Benchmark for Ba2As2Se5 (P21)

### Volume
| source | value | notes |
|---|---|---|
| r2SCAN+rVV10 | 29.15 Å³/atom | calculated |
| r2SCAN | 30.1 Å³/atom | calculated |
| measured | 29.21 Å³/atom | 293 K, diffraction |

### Band gap
| source | value | notes |
|---|---|---|
| GW (G₀W₀@HSE06) | 2.07 eV | calculated |
| HSE06 | 1.65 eV | calculated |
| r2SCAN+rVV10 | 1.24 eV | calculated |
| r2SCAN | 1.33 eV | calculated |
| measured | 1.45 eV | monoclinic Ba2As2Se5 type, powder, diffuse reflectance |